Simulation summary

Formula & Symmetry & Case & Functional & Remark & Result & experimental value \\
\hline
Hf3Se5S & - & sheet, +2.4% biaxial strain in its plane & TPSS & - & VBM depth below vacuum 5.97 eV & - \\
4H diamond (carbon) & - & - & DFT-PBEsol & - & m$_e$* 0.50 m₀ & C (diamond, Fd-3m): electron mass 0.386 m_e (single crystal, conductivity, time-resolved cyclotron resonance) \\
ordered Sn$_{0.75}$Si$_{0.25}$C & No. 215 & +1.6% biaxial strain in the (001) plane & SevenNet-l3i5 (machine-learned potential) & - & volume per atom 14.9 Å³ per atom & - \\
Cd$_7$S$_5$Se$_2$ & No. 160 & - & MACE-MPA-0 (machine-learned potential) & without LO-TO splitting & highest optical phonon frequency at Γ 271 cm⁻¹ & - \\
Hf$_2$NbVO$_8$ & No. 35 & - & MACE-MPA-0 (machine-learned potential) & - & lowest Γ-point phonon frequency excluding acoustic modes (imaginary reported as negative) 69.65 cm⁻¹ & - \\
Ga$_5$AlAs$_6$ & No. 21 & +1% biaxial strain in the (001) plane & MACE-MPA-0 (machine-learned potential) & - & ΔE vs. the undeformed cell 1.260 meV atom⁻¹; average in-plane stress (σ$_{xx}$ + σ$_{yy}$)/2 (tensile > 0) 0.843 GPa & - \\
Ga2AlBP4 & Pm & -1.5% biaxial strain in the (001) plane & RPBE & - & calculated smallest direct gap 0.813 eV & - \\
Pb$_2$SnTiO$_6$ & No. 14 & - & DFT-PBE & doubtful & m$_e$* 0.69 m₀ & - \\
Pb$_3$C$_2$Ge & No. 156 & - & DFT (LDA) & - & DOS near E$_F$ (about ±0.4 eV) 0.239 states/eV per atom & - \\
ZrPtSe$_4$ & No. 10 & at 2 GPa & rev-vdW-DF2 & - & DOS near E$_F$ (about ±0.2 eV) 0.128 states/eV per atom & - \\
RbSnBr$_3$ (rubidium tin bromide) & No. 221 & +1% biaxial strain in the (111) plane, other dimensions held & GW (G₀W₀@PBE) & - & calculated smallest direct gap 1.333 eV & - \\
ordered W$_{0.25}$Mo$_{0.75}$S$_2$ & No. 187 & - & GFN1-xTB (tight binding) & - & harmonic mean of the directional hole effective masses 1.001 m₀ & - \\
Ba$_3$Zr$_2$S$_7$ & No. 139 & -1.6% biaxial strain in the (001) plane & PET-MAD-S 1.6 (machine-learned potential) & - & ΔE vs. the undeformed cell 6.271 meV atom⁻¹; average in-plane stress (σ$_{xx}$ + σ$_{yy}$)/2 (tensile > 0) -2.415 GPa & - \\
MgGeO$_2$ & No. 99 & - & SCAN & - & calculated energy gap 1.09 eV & - \\
HfSi$_3$O$_8$ & No. 71 & - & DFT-PBEsol & - & volume per atom 9.0 Å³ per atom & - \\
CsRbSnI$_6$ & No. 216 & +0.75% uniaxial strain along [111] & PET-OMAD-S+D3(BJ) (machine-learned potential) & - & ΔE vs. the undeformed cell 0.205 meV atom⁻¹; axial stress under uniaxial loading (tensile positive) 0.223 GPa & - \\
GeSi5 & P3m1 & - & DFT-r2SCAN & - & elastic constant C$_{33}$ 199.3 GPa; elastic constant C$_{44}$ 60.91 GPa; Voigt-Reuss-Hill Poisson ratio ν$_{VRH}$ 0.209; empirical Vickers hardness estimate 10.13 GPa; polycrystalline longitudinal sound velocity 7.968 km s⁻¹; polycrystalline shear wave velocity 4.834 km s⁻¹ & - \\
MnFeAs & No. 129 & +1.5% uniaxial strain along [110] & LAK & - & DOS near E$_F$ (about ±0.4 eV) 0.683 states/eV per atom; highest spin magnetic moment among all atomic sites 3.788 μB & unstrained MnFeAs (P4/nmm): ordered moment 3.6 μB (for Mn, neutron diffraction) \\
LaPb$_2$NbO$_6$ & No. 38 & -0.75% biaxial strain in the (001) plane & DFT-PBE & - & ΔE vs. the undeformed cell 0.841 meV atom⁻¹; average in-plane stress (σ$_{xx}$ + σ$_{yy}$)/2 (tensile > 0) -0.874 GPa & - \\
Ca$_6$V$_3$FeO$_{12}$ & No. 155 & - & PBE+U & - & lattice constant a 9.327 Å; lattice parameter c 10.73 Å & - \\
ZrBr4 & P2/c & - & r2SCAN+D3(BJ) & - & mean distance between the Br site and its first-shell neighbors 2.653 Å & - \\
InNbO$_4$ (indium niobate) & No. 115 & at 2 GPa & DFT-PBEsol & doubtful & m$_e$* 0.67 m₀ & - \\
As$_2$O$_3$ (arsenic trioxide) & No. 164 & - & revTPSS & - & volume per atom 11.5 Å³ per atom & As2O3 (P21/c): volume 16.34 Å³/atom (298 K, diffraction) \\
ordered In$_{0.75}$Ga$_{0.25}$Se & - & 2D sheet & HSE06@PBE & doubtful & electron affinity 4.30 eV & - \\